Computed values

Q: What does PBEsol give for CuBiF₄ [Cmmm, #65] (12 GPa)?
A: The a-axis lattice constant is 6.718 Å, the length of lattice vector b is 6.215 Å, the unit-cell parameter c is 3.857 Å, the calculated density is 7.187 g/cm3, the mean nearest-neighbour distance is 2.028 Å and the average nearest-neighbor distance at the 6-coordinate Bi site is 2.247 Å.

Task: estimate the PBE+U result for ZnMnPO₅ [C2/c, #15].
Answer: a-axis lattice constant 7.350 Å, length of lattice vector b 8.332 Å, unit-cell parameter c 6.963 Å and angle β between the conventional lattice vectors a and c 117.6 deg

Task: estimate the PBEsol result for InGaAl2O6 [Cm] (-2% biaxial strain in the (010) plane).
Answer: a-axis lattice constant 12.19 Å, length of lattice vector b 3.125 Å, unit-cell parameter c 5.721 Å, calculated density 5.223 g/cm3, mean nearest-neighbour distance 1.814 Å and shortest Ga–neighbor distance in the first coordination shell 1.946 Å

Q: What does PBE give for ordered Sc₀.₄In₀.₂Ga₀.₄N [R3̄m, #166] (+2.25% equibiaxial strain in (0001))?
A: The a-axis lattice constant is 3.234 Å, the unit-cell parameter c is 38.02 Å, the calculated density is 5.992 g/cm3, the mean nearest-neighbour distance is 2.237 Å, the shortest In–neighbor distance in the first coordination shell is 2.344 Å and the largest In–ligand distance in the first coordination shell is 2.344 Å.

Task: estimate the PBEsol result for Pb₂ZrSnO₆ [R3m, #160].
Answer: a-axis lattice constant 5.819 Å, unit-cell parameter c 14.48 Å, calculated density 8.452 g/cm3 and mean nearest-neighbour distance 2.119 Å

Task: estimate the PBEsol result for AuAg [Pm, #6].
Answer: a-axis lattice constant 4.992 Å, length of lattice vector b 2.851 Å, unit-cell parameter c 7.071 Å, calculated density 15.09 g/cm3, mean nearest-neighbour distance 2.851 Å and angle β between the conventional lattice vectors a and c 90.47 deg

Task: estimate the PBE result for YRe₂Fe₁₀ [Immm, #71].
Answer: a-axis lattice constant 4.689 Å, length of lattice vector b 8.449 Å and unit-cell parameter c 8.614 Å

Task: estimate the PBEsol result for MnPtNi6 [Fm-3m] (+1.2% biaxial strain in the (111) plane).
Answer: a-axis lattice constant 7.168 Å, calculated density 10.86 g/cm3, mean nearest-neighbour distance 2.519 Å, shortest Pt–neighbor distance in the first coordination shell 2.519 Å, largest Pt–ligand distance in the first coordination shell 2.550 Å and (111) out-of-plane strain -0.689 %

Q: What does PBEsol give for Fe2CoPtNi4 [Pmmm]?
A: The a-axis lattice constant is 3.559 Å, the length of lattice vector b is 3.594 Å, the unit-cell parameter c is 7.039 Å, the calculated density is 11.07 g/cm3, the mean nearest-neighbour distance is 2.465 Å and the shortest Pt–neighbor distance in the first coordination shell is 2.529 Å.

Q: What does PBEsol give for CuGaSTe [R3m, #160]?
A: The a-axis lattice constant is 3.969 Å, the unit-cell parameter c is 19.59 Å, the calculated density is 5.461 g/cm3, the mean nearest-neighbour distance is 2.344 Å and the largest S–ligand distance in the first coordination shell is 2.317 Å.

Q: What does PBE give for delafossite LaCuO₂ [R3̄m, #166]?
A: The a-axis lattice constant is 3.860 Å, the unit-cell parameter c is 17.08 Å, the calculated density is 5.299 g/cm3 and the mean nearest-neighbour distance is 1.979 Å.
Experiment gives it a = 3.83, c = 17.1 Å (diffraction).

Q: What does r2SCAN give for ordered YScAl₀.₅In₀.₅N₃ [P2/m, #10] (-4.5% equibiaxial strain in (001))?
A: The a-axis lattice constant is 5.421 Å, the length of lattice vector b is 3.148 Å, the unit-cell parameter c is 8.085 Å, the calculated density is 5.941 g/cm3, the mean nearest-neighbour distance is 2.222 Å and the shortest N–neighbor distance in the first coordination shell is 2.148 Å.

Q: What does PBEsol give for In₂Cu [Fm3̄m, #225]?
A: The a-axis lattice constant is 6.261 Å, the calculated density is 7.934 g/cm3, the mean nearest-neighbour distance is 2.711 Å, the shortest In–neighbor distance in the first coordination shell is 2.711 Å and the largest In–ligand distance in the first coordination shell is 2.711 Å.

Task: estimate the PBEsol result for wurtzite AlN (+0.8% equibiaxial strain in (112̄0)).
Answer: a-axis lattice constant 3.129 Å, unit-cell parameter c 5.024 Å, calculated density 3.218 g/cm3, mean nearest-neighbour distance 1.896 Å, shortest Al–neighbor distance in the first coordination shell 1.896 Å and largest Al–ligand distance in the first coordination shell 1.913 Å
Experimentally, unstrained AlN (P63mc) has a = 3.111, c = 4.978 Å. Experimentally, unstrained AlN (wurtzite, P63mc) has a density of 3.3 g/cm³ (298 K).

Q: What does PBEsol give for ordered Hf₀.₂₅Zr₀.₇₅O₂ [Amm2, #38]?
A: The a-axis lattice constant is 3.579 Å, the length of lattice vector b is 7.155 Å, the unit-cell parameter c is 10.33 Å, the calculated density is 7.285 g/cm3, the mean nearest-neighbour distance is 2.071 Å and the shortest O–neighbor distance in the first coordination shell is 2.061 Å.

Q: What does PBE+U give for TbErFe₂O₆ [P1, #1]?
A: The a-axis lattice constant is 6.120 Å, the length of lattice vector b is 6.121 Å and the unit-cell parameter c is 11.80 Å.

Task: estimate the PBEsol result for Co4GeSi3 [R3].
Answer: a-axis lattice constant 6.254 Å, unit-cell parameter c 7.711 Å, calculated density 7.488 g/cm3 and mean nearest-neighbour distance 2.312 Å

Task: estimate the PBEsol result for MgZn₅O₆ [C222, #21].
Answer: a-axis lattice constant 4.558 Å, length of lattice vector b 13.68 Å, unit-cell parameter c 4.559 Å, calculated density 5.225 g/cm3, mean nearest-neighbour distance 1.971 Å and shortest Mg–neighbor distance in the first coordination shell 1.966 Å

Task: estimate the PBEsol result for ordered SrHf₀.₅Zr₀.₅O₃ [P4/mmm, #123] (6 GPa).
Answer: a-axis lattice constant 5.760 Å, unit-cell parameter c 4.073 Å, calculated density 6.648 g/cm3, mean nearest-neighbour distance 2.202 Å and average nearest-neighbor distance at the 6-coordinate Zr site 2.040 Å

Q: What does PBE give for Sn₂GeSi₄ [R3m, #160] (-0.5% equibiaxial strain in (0001))?
A: The a-axis lattice constant is 4.082 Å, the unit-cell parameter c is 71.91 Å, the calculated density is 4.056 g/cm3, the mean nearest-neighbour distance is 2.471 Å, the shortest Sn–neighbor distance in the first coordination shell is 2.551 Å and the largest Sn–ligand distance in the first coordination shell is 2.751 Å.

Q: What does PBE+U give for MgTl2CrF7 [Ima2]?
A: The a-axis lattice constant is 10.75 Å, the length of lattice vector b is 8.453 Å and the unit-cell parameter c is 7.700 Å.

Task: estimate the PBE result for bcc Na (2 GPa) (remark: doubtful).
Answer: a-axis lattice constant 3.962 Å
In experiments on Na (Im-3m) at ambient pressure, a = 4.3 Å (298 K).

Task: estimate the r2SCAN result for Cu₅NiSn₂ [Amm2, #38] (-3% equibiaxial strain in (010)).
Answer: a-axis lattice constant 4.148 Å, length of lattice vector b 5.632 Å, unit-cell parameter c 9.284 Å, calculated density 9.399 g/cm3, mean nearest-neighbour distance 2.562 Å and shortest Cu–neighbor distance in the first coordination shell 2.532 Å

Q: What does PBEsol give for CoNi₃B₂ [Fmm2, #42]?
A: The a-axis lattice constant is 4.185 Å, the length of lattice vector b is 6.952 Å, the unit-cell parameter c is 6.965 Å, the calculated density is 8.412 g/cm3, the mean nearest-neighbour distance is 2.100 Å and the shortest Co–neighbor distance in the first coordination shell is 2.100 Å.

Q: What does PBE give for cubic SnO₂ [Pa3̄, #205] (+1% equibiaxial strain in (111))?
A: The a-axis lattice constant is 5.197 Å, the calculated density is 7.135 g/cm3, the mean nearest-neighbour distance is 2.113 Å, the shortest O–neighbor distance in the first coordination shell is 2.107 Å, the largest O–ligand distance in the first coordination shell is 2.134 Å and the (111) out-of-plane strain is -0.750 %.
In experiments on unstrained SnO2 (tetragonal, P42/mnm), the density is 7 g/cm³.

Task: estimate the rev-vdW-DF2 result for MoSnS₂Te₂ [P6̄m2, #187].
Answer: a-axis lattice constant 3.582 Å, unit-cell parameter c 12.75 Å, calculated density 6.256 g/cm3, mean nearest-neighbour distance 2.687 Å, shortest Mo–neighbor distance in the first coordination shell 2.739 Å and largest Mo–ligand distance in the first coordination shell 2.739 Å

Task: estimate the LDA result for MgZnCu [Imma, #74].
Answer: a-axis lattice constant 4.910 Å, length of lattice vector b 4.958 Å, unit-cell parameter c 6.913 Å, calculated density 6.047 g/cm3, mean nearest-neighbour distance 2.588 Å and shortest Mg–neighbor distance in the first coordination shell 2.854 Å

Task: estimate the r2SCAN result for BeCd₂S₂Se [P3m1, #156].
Answer: a-axis lattice constant 3.957 Å, unit-cell parameter c 10.02 Å, calculated density 4.604 g/cm3 and mean nearest-neighbour distance 2.346 Å

Q: What does PBE give for LuAuGe [P6₃mc, #186] (uniaxial [0001] strain of +0.5%)?
A: The a-axis lattice constant is 4.443 Å, the unit-cell parameter c is 7.206 Å, the calculated density is 11.98 g/cm3, the mean nearest-neighbour distance is 2.751 Å, the shortest Lu–neighbor distance in the first coordination shell is 2.947 Å and the largest Lu–ligand distance in the first coordination shell is 3.603 Å.
Experimentally, unstrained LuAuGe (P63mc) has a = 4.378, c = 7.114 Å (diffraction).

Q: What does PBEsol give for ilmenite-type NaNbO₃ [R3̄, #148]?
A: The a-axis lattice constant is 5.327 Å, the unit-cell parameter c is 15.58 Å, the calculated density is 4.264 g/cm3 and the mean nearest-neighbour distance is 1.984 Å.
In the lab, it shows a = 5.335, c = 15.611 Å (diffraction). In the lab, NaNbO3 (orthorhombic, Pbcm) shows a density of 4.55 g/cm³.

Task: estimate the r2SCAN result for TaVO₅ [Pnma, #62] (-2.4% equibiaxial strain in (001)).
Answer: a-axis lattice constant 11.63 Å, length of lattice vector b 5.426 Å, unit-cell parameter c 7.186 Å, calculated density 4.568 g/cm3, mean nearest-neighbour distance 1.754 Å and shortest V–neighbor distance in the first coordination shell 1.689 Å
As measured, TaVO5 (Pnma) has a = 11.86, b = 5.516, c = 6.928 Å (diffraction, on the paper's own axes).

Task: estimate the PBE result for NbWMo₂ [P2/m, #10] (+2% equibiaxial strain in (001)).
Answer: a-axis lattice constant 2.827 Å, length of lattice vector b 4.598 Å, unit-cell parameter c 5.238 Å, calculated density 11.63 g/cm3, mean nearest-neighbour distance 2.731 Å and shortest Nb–neighbor distance in the first coordination shell 2.739 Å